Simulation summary

## K₂PtC₂ [P3̄m1]
HSE results
theoretical smallest valence-to-conduction band gap at the same k-point: 1.650 eV

## Y2GaAl3N6 [P3m1]
rSCAN results
theoretical band gap: 1.0 eV

## NaBi₂ [Fd3̄m]
TPSS results
V/N: 35 Å3/atom

## ordered Nb₀.₅Ta₀.₅C [P4/mmm]
optB86b-vdW results
remark: without LO-TO splitting
highest-frequency Γ mode without LO–TO splitting: 604 cm-1

## Ag₈Cu₃Cr₂O₁₀ [Cm]
r²SCAN results
magnetization M: 0.4 μ_B/atom

## Hf₄ZrC₂N₃ [Imm2]
TPSS results
density of electronic states g(E) within roughly 0.2 eV on either side of the Fermi level: 0.265 states/eV per atom

## ZrCo₆Ge₄Si₂ [P6̄m2]
r²SCAN results
density of electronic states g(E) within roughly 0.4 eV on either side of the Fermi level: 0.569 states/eV per atom

## CuAu-I-type MnNi, under 6 GPa pressure
GGA-PBE results
remark: doubtful: the run may have ended in a false, metastable or unconverged electronic or spin state
V/N: 11 Å3/atom
experiment: MnNi (P4/mmm) at ambient pressure: volume = 11.89 Å³/atom (diffraction)

## bismuth ruthenate [Fd3̄m]
DFT-LDA results
V/N: 12 Å3/atom

## Hg5Se2Te3 [R3m]
PBE+D3(BJ) results
V/N: 33 Å3/atom

## Ca2ZrTiO6 [P4/mmm], on the lattice of Sr2ZrTiO6
HSEsol results
theoretical band gap: 3.0 eV

## NbWSe3Te [P3m1], +2.25% biaxial strain in the (0001) plane, other dimensions held
DFT-LDA results
theoretical band gap: 0.0 eV

## Mo₄AlSe₈ [F4̄3m]
MACE-MPA-0 (machine-learned potential) results
V/N: 21 Å3/atom

## Pb₃F₅I [Cmc2₁], under 4.5 GPa pressure
rSCAN results
V/N: 18 Å3/atom

## Li₅Cr₄MnO₁₀ [R3̄m]
PBE+U results
largest atomic spin magnetic moment: 4.030 Bohr magnetons

## Zr₂CN [P4/mmm], +1.5% uniaxial deformation along [001]
GGA-PBE results
lowest Γ-point phonon frequency excluding acoustic modes (imaginary reported as negative): 206.4 cm-1